DFT results

Measurements on CoPdO2 (delafossite, R-3m) at ambient pressure find a band gap of 0 eV (metallic, no gap). At the r2SCAN+rVV10 level, CoPdO2 delafossite (at 5 GPa) shows a calculated bandgap energy of 0.0 eV. According to HSE12, tetragonal RhVMo2 (P4/mmm, #123) (using the Ta2VRh cell parameters) has a calculated bandgap energy of 0.0 eV. At the HSE06 level, triclinic Ga3AlSe6 (P1, #1) shows a volumetric mass density of 4.603 g cm⁻³, an average nearest-neighbor distance ⟨dNN⟩ of 2.376 Å, a lattice parameter a of 6.800 Å, a unit cell dimension b of 6.831 Å, a lattice parameter c of 7.401 Å and a mean first-shell distance at the Se site of 2.426 Å. According to PBEsol, rhombohedral Al4NiLaGe2 (R-3m, #166) (+2% isotropic strain within the (0001) plane) has a DOS within ~0.2 eV of EF of 0.251 states/eV per atom, an energy difference ΔE with respect to the unstrained lattice of 8.660 meV per atom and a mean in-plane normal stress in the tension-positive convention of 3.499 GPa.